tetragonal Cs5ClBr4 [I4/m], (100) surface, 11.3 Å film
functional: PET-OMAD-S (machine-learned potential)
surface energy: 0.11 J/m²

monoclinic Ga3Al3As3Bi2Sb [Cm], (010) surface, 12.8 Å film
functional: DFT (PBE)
mean distance to the nearest neighbour: 2.551 Å
distance between the film's outermost nuclei: 11.81 Å
shortest distance between two atoms: 2.481 Å

trigonal Al2GaAs3 [P3m1], (11-20) surface, 6.0 Å film
functional: DFT (PBEsol)
mean distance to the nearest neighbour: 2.442 Å
distance between the film's outermost nuclei: 4.483 Å
shortest distance between two atoms: 2.426 Å

orthorhombic MoWSe4 [Pmma], 2D form, 3 layers
functional: PBE+D3(BJ)
electron affinity: 3.97 eV

TiCuAl2 [P4/mmm], (110) surface, 6.0 Å film
functional: DFT (PBEsol)
surface energy: 1.62 J/m²

rhombohedral Tl2ClBr [R-3m], (11-20) surface, 4.5 Å film
functional: vdW-DF-C09
ionization potential: 5.76 eV

tetragonal SnGeTe2 [P4/mmm], neutral tellurium monovacancy (VTe) (next to 2 Ge and 4 Sn), 32-atom cell
functional: DFT (PBE)
theoretical gap between filled and empty levels: 0.000 eV

β-GaSe [P63/mmc], 2D form, 2 layers
functional: PBE0@PBE
ionization potential: 6.21 eV
experiment: GaSe (P-6m2): ionisation energy 5.4 eV (ultraviolet photoemission in ultrahigh vacuum)

Zn5SSe3Te [Imm2]
functional: SevenNet-l3i5 (machine-learned potential)
energy of formation: -0.67 eV per atom

rhombohedral Al2O3 [R3m]
functional: DFT (PBEsol)
mean electronic relative permittivity: 3.294
long-wavelength refractive index (mean over directions): 1.815
birefringence (extraordinary less ordinary index): -0.037
experiment: Al2O3 (amorphous): electronic permittivity 3.2; Al2O3 (phase not stated): refractive index 1.765, size of the birefringence 0.008

rock-salt RbBr [Fm-3m], S substituting for Br, 25% S
functional: DFT (PBEsol)
net spin moment of the cell: 1 μB
largest spin moment on one atom: 0.455 μB

Ti2WMoSi4 [Pmm2], Ge substituting for Si (next to 1 Mo, 6 Si, 4 Ti and 1 W), under +1.5% of biaxial strain in the (001) plane (on the ordered crystal's own axes), 12.5% Ge
functional: DFT (PBE)
density of states within about 0.4 eV of the Fermi level: 0.441 states/eV per atom